matlockite-type SmOCl
functional: PBE
density: 6.13 g/cm³
energy above the lowest-energy combination of other phases: -130 meV/atom

K-dawsonite (KAl(CO3)(OH)2)
functional: HSE06
calculated VBM–CBM gap: 7.4 eV

K2PtBr6 [R-3, no. 148]
functional: r2SCAN+rVV10
cell volume per atom: 30 Å³/atom
experiment: K2PtBr6 (Fm-3m): volume = 30.80 Å³/atom (diffraction)

BaSr2Cl6 [I4/mmm]
functional: r²SCAN
net magnetic moment μ: 0.0 Bohr magnetons per atom